DFT results

4H-SnS₂ in P6₃mc, no. 186, strained +1.12% in shear between [11̄00] and [0001]
functional: r2SCAN+D3(BJ)
average nearest-neighbor distance: 2.567 Å
smallest first-neighbour distance of tin: 2.567 Å
longest Sn bond length in the first coordination shell: 2.570 Å

BaCuAgGeS3Se in P1
functional: PBEsol
formation enthalpy: -0.78 eV per atom

NaAlSn2O6 in R3
functional: r2SCAN
formation enthalpy: -2.19 eV per atom

Sc₆P₃TeSe₂ in C2/m, no. 12
functional: PET-MAD-S 1.6 (machine-learned potential)
lowest zone-center optical phonon frequency (negative if imaginary): 101.6 1/cm

Ti₄S₅ in I4/m, no. 87
functional: LDA
formation enthalpy: -1.66 eV per atom

SrMg₅Bi₄ in P3̄m1, no. 164
functional: r2SCAN
compression modulus: 39 GPa

Al3GaSb3P in R3m
functional: HSE06
harmonic mean of the directional hole effective masses: 0.195 m_e
ΔE_mix vs. P4̄3m Ga₄Sb₃P and P4̄3m Al₄Sb₃P: 2.034 meV per atom

Ti2V in P-3m1
functional: r2SCAN
V/N: 15.7 Å³/atom

BaGeO in R3̄m, no. 166
functional: r2SCAN
theoretical band gap Eg: 0.00 eV

MnCuGa in P6₃/mmc, no. 194
functional: HSE06
formation enthalpy: -0.17 eV per atom

Sc₃IrGaAl₂Ge₂ in Amm2, no. 38
functional: PBEsol
Debye temperature derived from elastic moduli: 444.9 K

ScTiFe₂Re₂ in Imm2, no. 44
functional: PBEsol
V/N: 14.6 Å³/atom

Sr₂As in I4/mmm, no. 139
functional: GAM
theoretical band gap Eg: 0.00 eV

NaCl-type RaS
functional: PBEsol
remark: without LO-TO splitting
maximum zone-center phonon frequency (no LO-TO splitting): 132 1/cm

Ta₂MoCO₂ in Pm, no. 6
functional: r2SCAN
density ρ: 11.91 g/cm³
average nearest-neighbor distance: 2.069 Å
a: 4.897 Å
b: 2.933 Å
lattice constant c: 5.428 Å
conventional unit cell angle β: 116.2 °

NaSrRhF₆ in P312, no. 149
functional: HSE06
formation enthalpy: -2.87 eV per atom

3R-YCuO₂, uniaxial strain ∥ [112̄0]: +1%
functional: PET-MAD-S 1.6+D3(BJ) (machine-learned potential)
energy relative to the unstrained structure: 0.713 meV per atom
uniaxial stress (tension positive): 1.516 GPa

LaTeF in P6₃/mmc, no. 194
functional: r2SCAN
theoretical Eg (direct): 1.270 eV

CrCdAlF₆ in P312, no. 149, in the CrCdInF₆ lattice
functional: HSE06
average nearest-neighbor distance: 2.058 Å

PbHfO3 in Ima2
functional: r2SCAN
V/N: 15.2 Å³/atom
measured: PbHfO3 (Pbam): volume 13.97 Å³/atom (diffraction)

Al2Ga2Sb3P in Cmm2
functional: r2SCAN
density ρ: 4.576 g/cm³
average nearest-neighbor distance: 2.515 Å
a: 8.455 Å
b: 8.466 Å
lattice constant c: 5.978 Å
average nearest-neighbor distance around Ga (CN = 4): 2.591 Å

Cu₂ZnSiS₄ in Pmn2₁, no. 31
functional: r2SCAN+rVV10+SOC
remark: doubtful: it includes the strain energy of another functional's geometry
formation enthalpy: -0.73 eV per atom

α-GeS
functional: r2SCAN+rVV10
a: 10.58 Å
b: 3.606 Å
lattice constant c: 4.421 Å
density ρ: 4.124 g/cm³
average nearest-neighbor distance: 2.424 Å
smallest first-neighbour distance of sulfur: 2.424 Å
measured: a = 10.44, b = 3.65, c = 4.3 Å (diffraction, on the paper's own axes), density 4.24 g/cm³ (orthorhombic)

CsRbHOCl in P1, no. 1
functional: MACE-MPA-0 (machine-learned potential)
lowest zone-center optical phonon frequency (negative if imaginary): 37.98 1/cm